{"formula": "Al3N5ZnZr", "sg": "No. 160", "xc": "r2SCAN+rVV10", "decomposition energy (negative if stable) [meV atom⁻¹]": 39}
{"formula": "ClFPb", "sg": "No. 157", "xc": "r2SCAN+rVV10", "remark": "without LO-TO splitting", "highest Γ-point phonon frequency [cm-1]": 303}
{"formula": "SrGa2SiS6", "sg": "P1", "xc": "r2SCAN+rVV10", "formation energy from the elements [eV atom⁻¹]": -1.17}
{"formula": "Cl3Rb4SbZn", "sg": "No. 31", "xc": "HSE06 hybrid DFT", "calculated E_g^dir [eV]": 1.16, "calculated SOC-corrected band gap [eV]": 1.12, "crystallographic density D_x [g/cc]": 3.18, "decomposition energy (negative if stable) [meV atom⁻¹]": 36}
{"formula": "Co4KO12P3", "sg": "No. 58", "xc": "r2SCAN+U", "formation energy from the elements [eV atom⁻¹]": -2.12}
{"formula": "NbS3Se", "sg": "No. 1", "xc": "r2SCAN+rVV10", "maximum eigenvalue of the hole effective-mass tensor [mₑ]": 4.64, "VB1–VB2 splitting at the VBM [eV]": 1.53, "closest approach in energy of the next band to the lowest conduction band in the vicinity of the CBM [eV]": 0.85, "min[E_VB1(k) − E_VB2(k)] for the top two valence bands near the VBM [eV]": 1.30}
{"formula": "YB6", "sg": "Pm-3m", "xc": "r2SCAN meta-GGA", "reflectance at 555 nm [%]": 15, "visible light transmittance of a film 10 nm thick [%]": 79, "reflectivity difference ΔR between polarisations at λ = 555 nm [points]": 0, "intermediate-to-maximum principal plasma frequency ratio": 1}
{"formula": "GeO4Sr2", "sg": "No. 33", "xc": "r2SCAN meta-GGA", "crystallographic density D_x [g/cc]": 4.91, "decomposition energy (negative if stable) [meV atom⁻¹]": 13, "energy of cohesion [eV atom⁻¹]": 5.42}
{"formula": "BiMg3Pd2", "sg": "No. 123", "xc": "DFT (PBEsol)", "logarithmic average phonon frequency ω_log [meV]": 7.2, "clean-limit London penetration depth [nm]": 36, "intrinsic coherence length ξ_0 [nm]": 2225, "twice the first moment of the Eliashberg function α²F(ω) [meV²]": 76}
{"formula": "AgRhS2", "sg": "No. 160", "xc": "r2SCAN meta-GGA", "magnetic moment [μ_B/atom]": 0.00}
{"formula": "KSrIr", "sg": "P-3m1", "xc": "r2SCAN+rVV10", "remark": "the magnetic order is undecided", "largest local moment [μB]": 0.60, "saturation magnetisation μ_0M_s [T]": 0.00, "absolute DOS spin polarization at E_F [%]": 0.0, "energy gain of the FM state over the most stable alternative spin configuration [meV per magnetic atom]": -4}
{"formula": "Cs2O3Pb2", "sg": "No. 199", "xc": "an optimally tuned hybrid (PBE-based, with a spin-orbit correction)", "excess of the minimum direct energy gap over E_g as predicted by the optimally tuned hybrid [eV]": 0.00}
{"formula": "Hg4Ir", "sg": "No. 229", "xc": "linear response in r2SCAN", "r2SCAN electron-phonon coupling strength": 0.53}
{"formula": "KSbSn3Te5", "sg": "No. 160", "xc": "r2SCAN+rVV10", "lowest optical phonon frequency [cm-1]": 31, "highest zone-centre phonon wavenumber with the longitudinal-optical (LO) correction [cm-1]": 162}
{"formula": "Ca2CuH6", "sg": "No. 139", "xc": "r2SCAN meta-GGA", "volume per atom [Å³ per atom]": 9.4}
{"formula": "Ba2H3N3Sr4", "sg": "No. 8", "xc": "r2SCAN+rVV10", "magnetic moment [μ_B/atom]": 0.00}
{"formula": "SrMg2As2", "sg": "P-3m1", "xc": "HSE06 hybrid DFT", "calculated E_g^dir [eV]": 2.33, "crystallographic density D_x [g/cc]": 3.79, "decomposition energy (negative if stable) [meV atom⁻¹]": -123}
{"formula": "B1 NY", "xc": "r2SCAN meta-GGA", "volume per atom [Å³ per atom]": 14.7, "lab value": "volume 14.50 Å³/atom (diffraction)"}
{"formula": "KSrBiBr2", "sg": "P4/nmm", "xc": "r2SCAN, for the best-conducting or the mean polarisation", "energy of the lowest-lying plasmon mode for the most conducting or the mean polarization [eV]": 2.40}
{"formula": "Mg(BH4)2", "sg": "I-4m2", "xc": "r2SCAN meta-GGA", "magnetic moment [μ_B/atom]": 0.00}
{"formula": "Li6HgBi", "sg": "P4/mmm", "xc": "r2SCAN+rVV10", "volume per atom [Å³ per atom]": 17.7}
{"formula": "BF3O3Pb3", "sg": "No. 1", "xc": "r2SCAN meta-GGA", "crystallographic density D_x [g/cc]": 6.91, "energy of cohesion [eV atom⁻¹]": 4.73}
{"formula": "BiO2", "sg": "No. 136", "xc": "r2SCAN meta-GGA", "crystallographic density D_x [g/cc]": 8.70, "decomposition energy (negative if stable) [meV atom⁻¹]": 96, "energy of cohesion [eV atom⁻¹]": 3.66, "density of states at the Fermi energy [per eV per atom]": 0.35}
{"formula": "double perovskite La2MgO6Ti", "xc": "r2SCAN meta-GGA", "crystallographic density D_x [g/cc]": 6.06, "decomposition energy (negative if stable) [meV atom⁻¹]": -29, "energy of cohesion [eV atom⁻¹]": 6.70}